{"formula": "FNbO4Zr", "sg": "P222_1", "xc": "r²SCAN", "single-crystal elastic constant C11 [GPa]": 272, "single-crystal elastic constant C12 [GPa]": 61.6, "single-crystal elastic constant C13 [GPa]": 60.3, "single-crystal elastic constant C22 [GPa]": 379, "single-crystal elastic constant C23 [GPa]": 132, "single-crystal elastic constant C33 [GPa]": 252}
{"formula": "Ga3AlN4", "sg": "Pm", "xc": "r²SCAN", "single-crystal elastic constant C44 [GPa]": 119, "single-crystal elastic constant C55 [GPa]": 102, "single-crystal elastic constant C66 [GPa]": 102, "single-crystal elastic constant C15 [GPa]": 0.0, "single-crystal elastic constant C25 [GPa]": 0.8, "single-crystal elastic constant C35 [GPa]": -1.3}
{"formula": "AgLi2Sb", "sg": "F-43m", "xc": "r²SCAN", "single-crystal elastic constant C11 [GPa]": 59.7, "single-crystal elastic constant C12 [GPa]": 45.9, "single-crystal elastic constant C44 [GPa]": 52.2}
{"formula": "wurtzite CdSe", "sg": "P63mc", "measured": "C11 74.1 GPa (hexagonal, single crystal, constant electric field), C12 45.2 GPa, C13 39.3 GPa (at room temperature, on a single crystal), C33 81.7 GPa, C44 13.17 GPa (hexagonal)", "xc": "r2SCAN+rVV10 and r2SCAN", "single-crystal elastic constant C11 [GPa]": 73.5, "single-crystal elastic constant C12 [GPa]": 47.3, "single-crystal elastic constant C13 [GPa]": 40.3, "single-crystal elastic constant C33 [GPa]": 83.3, "single-crystal elastic constant C44 [GPa]": 12.1}
{"formula": "LuO9P3", "sg": "Cc", "xc": "r²SCAN", "single-crystal elastic constant C46 [GPa]": 8.4}
{"formula": "La3Bi5O12", "sg": "I-43m", "xc": "r²SCAN", "single-crystal elastic constant C11 [GPa]": 112, "single-crystal elastic constant C12 [GPa]": 27.5, "single-crystal elastic constant C44 [GPa]": 31.3}
{"formula": "CK3O8V", "sg": "Cm", "xc": "r²SCAN", "single-crystal elastic constant C44 [GPa]": 19.1, "single-crystal elastic constant C55 [GPa]": 18.6, "single-crystal elastic constant C66 [GPa]": 8.5, "single-crystal elastic constant C15 [GPa]": 3.6, "single-crystal elastic constant C25 [GPa]": 0.8, "single-crystal elastic constant C35 [GPa]": 0.6}
{"formula": "ordered LiTa0.25Nb0.75O3", "sg": "R3", "xc": "r²SCAN", "single-crystal elastic constant C11 [GPa]": 214, "single-crystal elastic constant C12 [GPa]": 61.5, "single-crystal elastic constant C13 [GPa]": 72.8, "single-crystal elastic constant C33 [GPa]": 252, "single-crystal elastic constant C44 [GPa]": 65.9, "single-crystal elastic constant C14 [GPa]": -8.4}
{"formula": "Al4MnSe8Zn", "sg": "P-4", "xc": "r2SCAN+rVV10 and HSE06", "single-crystal elastic constant C16 [GPa]": 1.4}
{"formula": "AgMnInTe3", "sg": "Cm", "xc": "r2SCAN+rVV10 and PBEsol+U", "single-crystal elastic constant C46 [GPa]": -3.9}
{"formula": "AsPSnZn", "sg": "I2_12_12_1", "xc": "r²SCAN", "single-crystal elastic constant C44 [GPa]": 51.6, "single-crystal elastic constant C55 [GPa]": 51.0, "single-crystal elastic constant C66 [GPa]": 51.9}
{"formula": "GeTa3(PO4)6", "sg": "R3", "xc": "PBEsol+U", "single-crystal elastic constant C15 [GPa]": 5.1}
{"formula": "ordered In0.125Al0.875N", "sg": "Cm", "xc": "r²SCAN", "single-crystal elastic constant C11 [GPa]": 368, "single-crystal elastic constant C12 [GPa]": 105, "single-crystal elastic constant C13 [GPa]": 107, "single-crystal elastic constant C22 [GPa]": 368, "single-crystal elastic constant C23 [GPa]": 133, "single-crystal elastic constant C33 [GPa]": 373}
{"formula": "FNa5O16Si4Sm4", "sg": "I-4", "xc": "r²SCAN", "single-crystal elastic constant C16 [GPa]": -2.4}
{"formula": "AlPSeZn", "sg": "R3m", "xc": "r²SCAN", "single-crystal elastic constant C11 [GPa]": 140, "single-crystal elastic constant C12 [GPa]": 50.0, "single-crystal elastic constant C13 [GPa]": 41.2, "single-crystal elastic constant C33 [GPa]": 152, "single-crystal elastic constant C44 [GPa]": 35.6, "single-crystal elastic constant C14 [GPa]": -12.7}
{"formula": "CrCsP2S7", "sg": "C2", "xc": "r2SCAN and HSE06", "single-crystal elastic constant C44 [GPa]": 1.8, "single-crystal elastic constant C55 [GPa]": 7.0, "single-crystal elastic constant C66 [GPa]": 22.7, "single-crystal elastic constant C15 [GPa]": -0.3, "single-crystal elastic constant C25 [GPa]": -2.5, "single-crystal elastic constant C35 [GPa]": 0.4}
{"formula": "Sr4O(SeO3)Se2", "sg": "Pm", "xc": "r²SCAN", "single-crystal elastic constant C44 [GPa]": 29.6, "single-crystal elastic constant C55 [GPa]": 20.3, "single-crystal elastic constant C66 [GPa]": 15.9, "single-crystal elastic constant C15 [GPa]": -2.2, "single-crystal elastic constant C25 [GPa]": 1.3, "single-crystal elastic constant C35 [GPa]": -4.6}
{"formula": "Zr2FePtBi2", "sg": "I-42d", "xc": "r²SCAN", "single-crystal elastic constant C11 [GPa]": 221, "single-crystal elastic constant C12 [GPa]": 89.5, "single-crystal elastic constant C13 [GPa]": 83.0, "single-crystal elastic constant C33 [GPa]": 225, "single-crystal elastic constant C44 [GPa]": 52.9, "single-crystal elastic constant C66 [GPa]": 43.1}
{"formula": "ordered CuIn0.5Al0.5S2", "sg": "I-4", "xc": "r²SCAN", "single-crystal elastic constant C11 [GPa]": 105, "single-crystal elastic constant C12 [GPa]": 65.6, "single-crystal elastic constant C13 [GPa]": 68.5, "single-crystal elastic constant C33 [GPa]": 108, "single-crystal elastic constant C44 [GPa]": 44.1, "single-crystal elastic constant C66 [GPa]": 42.9}
{"formula": "MgSe4SnZn", "sg": "I-4", "xc": "r2SCAN+rVV10 and r2SCAN", "single-crystal elastic constant C16 [GPa]": 1.1}
{"formula": "O12Sb5Y3", "sg": "I-43m", "xc": "r²SCAN", "single-crystal elastic constant C11 [GPa]": 147, "single-crystal elastic constant C12 [GPa]": 34.3, "single-crystal elastic constant C44 [GPa]": 41.9}
{"formula": "K2SrCdSb2", "sg": "Pmc21", "xc": "r2SCAN+rVV10 and r2SCAN", "single-crystal elastic constant C44 [GPa]": 15.5, "single-crystal elastic constant C55 [GPa]": 21.9, "single-crystal elastic constant C66 [GPa]": 12.6}
{"formula": "gamma-MnS", "sg": "P63mc", "xc": "r2SCAN and HSE06", "single-crystal elastic constant C11 [GPa]": 82.4, "single-crystal elastic constant C12 [GPa]": 47.6, "single-crystal elastic constant C13 [GPa]": 46.0, "single-crystal elastic constant C33 [GPa]": 98.6, "single-crystal elastic constant C44 [GPa]": 15.3}
{"formula": "BaCaMgPSb", "sg": "Cmc2_1", "xc": "r2SCAN+rVV10 and r2SCAN", "single-crystal elastic constant C44 [GPa]": 17.7, "single-crystal elastic constant C55 [GPa]": 32.8, "single-crystal elastic constant C66 [GPa]": 40.5}